DFT results

Crystal & Symmetry & Case & Method & Remark & Result & measured \\
\hline
Bi8S9O3 & P1 & - & BLYP+D3(BJ) & doubtful: it includes the strain energy of another functional's geometry & energy of formation -0.67 eV/atom & - \\
CrCu₄Se₄ & I-42m & In substitutional on Cr (In(Cr)), 1 out of 4 & PBEsol+DMFT & - & largest lasting moment of a d shell in the paramagnet 2.864 μB; largest instantaneous moment of a d shell 3.326 μB & - \\
BaCu₂Se₂ & P-3m1 & - & HISS+SOC & - & computed band gap 2.04 eV & BaCu2Se2 (Pnma): band gap 1.63 eV (diffuse reflectance) \\
As₄Ca₂MnNi₃ & C222 & Sc substitutional on Ca (Sc(Ca)), 1 out of 6 & DFT-r2SCAN & - & lattice constant a 5.824 Å; lattice constant b 5.829 Å; lattice constant c 9.810 Å; mean distance from the doped site to its 16 nearest neighbours 3.143 Å; change in volume per atom -1.202 % & - \\
ZrTeS4 & - & neutral Te-on-Zr antisite in a sheet, 36-atom cell & DFT (LDA) & - & ionization energy 6.40 eV & - \\
SrSiO3 & Pm-3m & neutral Sr-on-Si antisite, 40-atom cell & r²SCAN+rVV10 & - & largest spin moment on one atom 0.109 μB & - \\
BaSn2O3 & Imma & (001) surface, 10.3 Å film & DFT-PBEsol & - & electron affinity 3.17 eV & - \\
CScSnZr & P-6m2 & (11-20) surface plane, 6.7 Å thin film & PET-OMAD-S (machine-learned potential) & - & surface energy 1.77 J/m2 & - \\
Ga₃InN₂Sb₂ & C2 & Sn substitutional on Sb (Sn(Sb)), with 25% tin & DFT-r2SCAN & - & density of states within about 0.4 eV of the Fermi level 0.215 states/eV per atom & - \\
Sc₈SeSi₃Te₄ & R-3m & neutral native Si interstitial (Siᵢ), simulation box of 32 atoms & r²SCAN+D3(BJ)-ATM & - & density of states within about 0.4 eV of the Fermi level 0.401 states/eV per atom & - \\
HgNaPS₄ & I-4 & (100) surface plane, 12.7 Å thin film & HISS & doubtful: the cells may differ in a second way, such as a distortion that only some of them made, so their differences needn't come from the stated change & computed smallest direct gap 3.840 eV & - \\
Au₂Yb & I4/mmm & (110) surface plane, 10.3 Å thin film & DFT-r2SCAN & - & computed band gap 0.00 eV & - \\
PtPdNi2 & R-3m & - & SevenNet-0 (machine-learned potential) & - & lowest optical phonon at the zone centre (negative if imaginary) 52.17 cm⁻¹ & - \\
AlLaZn & Pnma & neutral Al on the Zn site (Al(Zn)), 24-atom supercell, referenced to the pure elements & MACE-MPA-0 (machine-learned potential) & - & defect formation energy -0.06 eV & - \\
chalcopyrite As₂MgSi & I-42d & - & LAK & - & computed widest gap near the Fermi level 1.916 eV; computed gap between filled and empty levels 1.916 eV & optical gap 1.83 eV (at an unstated temperature) \\
La₃Sb₅Ti & P6₃/mcm & Ga substitutional on Sb (Ga(Sb)) (8-fold site), 1 out of 20 & DFT-r2SCAN & - & lattice constant a 9.564 Å; lattice constant c 6.335 Å; mean distance from the doped site to its 8 nearest neighbours 3.321 Å; change in volume per atom -0.813 % & - \\